DFT results

formula  symmetry  system  expt.  method  calculated smallest direct gap [eV]
LiPoO2Br  P21/m  (001) surface, 21.5 Å film  -  hybrid DFT (HSE06)  2.907
YCuSTe  P2_1/c  (010) facet, t_film = 7.4 Å  -  HISS+SOC  1.746
YTaN2O  Pmc2_1  -  YTaN2O (alloy, Pnma): band gap 2.1 eV (diffuse reflectance)  hybrid DFT (HSE06)  3.802
Ga2AlAs3  P31m  (10-10) surface, 18.0 Å film  -  hybrid DFT (HSE06)  1.842
Pb4SnTe5  Immm  -  Pb0.8Sn0.2Te (alloy, Fm-3m): band gap 0.21 eV (300 K, p-type, near-surface region, from extrapolation of capacitance curve, electrolyte capacitance-voltage)  HSE03  0.797
ordered PdSe0.5S1.5  P2_1  (100) facet, t_film = 5.8 Å  -  hybrid DFT (HSE06)  1.951
Hf2ZrSnS8  C2/m  2D form, thickness of 2 layers  -  r2SCAN+D3(BJ)-ATM+SOC  1.524
MgCdZn2O4  I-4m2  (100) facet, t_film = 8.8 Å  -  hybrid DFT (HSE06)  2.570